Task: estimate the rev-vdW-DF2 result for ordered W$_{0.75}$Mo$_{0.25}$Se$_{1.5}$Te$_{0.5}$ in P3m1, #156 (+0.75% biaxial strain in the (0001) plane).
Answer: computed energy band gap 0.55 eV

Q: What does PBE give for SnPtS$_{4}$ in Imma, #74 (+4.5% shear strain between [100] and [010])?
A: The computed energy band gap is 0.79 eV.

Task: estimate the HSE06@PBE result for ordered Ge$_{0.5}$Si$_{2.5}$N$_{4}$ in I$\bar{4}$, #82 (+1.6% biaxial strain in the (001) plane).
Answer: computed energy band gap 5.05 eV

Task: estimate the LDA result for spinel CdGa$_{2}$O$_{4}$ in Fd$\bar{3}$m, #227 (-1% uniaxial strain along [110]).
Answer: computed energy band gap 1.41 eV
In experiments on unstrained CdGa2O4 (Fd-3m), the band gap is 3.5 eV (powder, diffuse reflectance).

Task: estimate the r²SCAN result for TaCo$_{3}$ in R$\bar{3}$m, #166 (+2.4% biaxial strain in the (0001) plane).
Answer: computed energy band gap 0.00 eV

Task: estimate the PBE result for ordered Ta$_{0.5}$Nb$_{0.5}$P in Imm2, #44 (-1% uniaxial strain along [010]).
Answer: computed energy band gap 0.00 eV

Q: What does HSEsol give for double perovskite Ba2ScNbO6 in Fm-3m?
A: The computed energy band gap is 4.21 eV.

Task: estimate the GW (G0W0@LDA) result for WS$_{2}$ in P6$_{3}$/mmc, #194 (+1.5% biaxial strain in the (0001) plane).
Answer: computed energy band gap 1.34 eV
Measurements on WS2 (P63/mmc) find a band gap of 1.3 eV (single crystal, p-type).

Q: What does HSE06@PBE give for γ-Si$_{3}$N$_{4}$ (+1.2% biaxial strain in the (001) plane)?
A: The computed energy band gap is 4.48 eV.
Measurements on unstrained Si3N4 (c (cubic), Fd-3m) find a band gap of 4.8 eV.

Task: estimate the AM05 result for TaWO$_{4}$ in Cmmm, #65.
Answer: computed energy band gap 0.00 eV

Q: What does HSE06 give for mackinawite (FeS) in P4/nmm, #129 (on the lattice of FeSe) (remark: doubtful)?
A: The computed energy band gap is 0.00 eV.
When unstrained FeS (phase not stated) is measured, the band gap is 0.1 eV.

Q: What does PBEsol give for cubic perovskite CaHfO$_{3}$ (at 6 GPa)?
A: The computed energy band gap is 3.68 eV.